Simulation summary

We ran hybrid DFT (HSE06) on Ga4As3P (P-43m) and found that its theoretical Eg is 1.76 eV. In experiments on Ga4As3P (alloy, F-43m), the band gap is 1.72 eV (film, photoluminescence).
When beta-FeNaO₂ is calculated with hybrid DFT (HSE06), the theoretical Eg is 4.65 eV.
We ran r2SCAN+rVV10 on NaCl-type ScSe and found that its theoretical Eg is 0.00 eV.
When cubic Cu₄Se₄Zr (#215) is calculated with hybrid DFT (HSE06), the theoretical Eg is 2.47 eV.